Simulation summary

cubic BaSnO3 (Pm-3m) / DFT-PBEsol / cell volume per atom: 14.1 Å³/atom [measured: volume = 13.87 Å³/atom (diffraction)]
GeBi₂Se₂Te₂, two-dimensional (2D) nanosheet, -1% in-plane uniaxial strain perpendicular to the shortest lattice vector / optB88-vdW (remark: doubtful) / E_vac − E_VBM: 4.60 eV
hexagonal close-packed Re, -0.8% strain applied along the [11̄00] axis / DFT (LDA) / density of states N(E) averaged over approximately E_F ± 0.2 eV: 0.802 states/eV per atom
GaIn₅As₆ (Cm), +1.2% equibiaxial strain in (001) / AM05 / strain energy: 2.835 meV per atom / average in-plane stress (tensile positive): 1.349 GPa
InGaTe2, sheet / DFT-PBEsol (remark: doubtful) / E_vac − E_VBM: 5.35 eV
ZrSi3CGe3 (Pmm2) / PET-OMat-S (machine-learned potential) / ΔE_f: 0.09 eV/atom
WN (F-43m) / DFT-PBE (remark: doubtful: it includes the strain energy of another functional's geometry) / total energy per atom referenced to the wurtzite (B4) structure: 280.9 meV per atom
CdCl2-type NiCl₂ (R3̄m), P = 1.5 GPa / PBE+D3(BJ) / volumetric change: -4.750 %